Simulation summary

rhombohedral ordered NaBr0.5I0.5 (R-3m, rhombohedral), P2/m site ordering, fraction of unlike pairs = 50% | MACE-MPA-0 (machine-learned potential) | energy difference ΔE with respect to the R-3m ordered configuration 0.000 meV atom⁻¹
rhombohedral Mg4Zn3O7 (R-3m, rhombohedral), ε_biax = -2% in the (0001) plane | DFT-r2SCAN | m_e* 0.38 m0
tetragonal Fr2NaLiSe2 (P-4m2, tetragonal), uniaxially strained by +3% along [100] | DFT-r2SCAN | photon energy at which the absorption coefficient reaches 10 μm⁻¹ 3.516 eV | reflectance at 589 nm 14.62 % | 589 nm refractive index 2.238 | extinction coefficient at 589 nm 0.000 | 193 nm refractive index 1.590 | extinction coefficient at 193 nm 1.269
orthorhombic TaRu2Co (Pmm2, orthorhombic) | DFT-HSE06 | E_form -0.1 eV atom⁻¹
monoclinic Au2Al2SeTe3 (C2, monoclinic) | DFT-r2SCAN | mean atomic volume 29 A^3/atom
A15 Fe | DFT (LDA) | mean atomic volume 10 A^3/atom [expt.: Fe (Im-3m): volume 11.73 Å³/atom (diffraction)]
rhombohedral Ag6SeO6 (R-3, rhombohedral), ε_biax = +1% in the (11-20) plane | DFT-PBEsol | mean atomic volume 13 A^3/atom
YLuMg2P2O2 (P2/m) | MACE-MPA-0+D3(BJ) (machine-learned potential) (remark: without LO-TO splitting) | top zone-centre optical mode 492 cm-1
monoclinic Fe2Co3Ge (C2/m, monoclinic) | DFT-r2SCAN | total magnetic moment per atom 1.7 μB per atom
NaCl-type NaH | DFT-HSE06 | computed smallest direct gap 5.816 eV
orthorhombic PdCoNi4 (Pmmm, orthorhombic) | DFT (LDA) | total magnetic moment per atom 0.8 μB per atom
tetragonal NbV4Rh5 (P4/mmm, tetragonal) | MACE-MPA-0 (machine-learned potential) | wavenumber of the lowest-lying optical phonon at the Brillouin zone centre (negative if imaginary) 51.27 cm-1
YZnSn (P63/mmc), +1% biaxial strain in the (0001) plane, other dimensions held | DFT-HSE06 | computed E_gap 0.0 eV
monoclinic Al5Ga3P6Sb2 (Cm, monoclinic) | DFT-PBEsol | m_e* 0.18 m0
Ta2NbS4 (Pm) | DFT-r2SCAN | ρ 7.157 g/cc | mean nearest-neighbour distance 2.476 angstrom | lattice parameter along the a axis 9.661 angstrom | unit cell dimension b 3.345 angstrom | c-axis lattice parameter 9.662 angstrom | lattice parameter β (conventional cell) 119.9 °
FeCo4Ga3 (R-3m) | DFT-PBEsol | E_form -0.3 eV atom⁻¹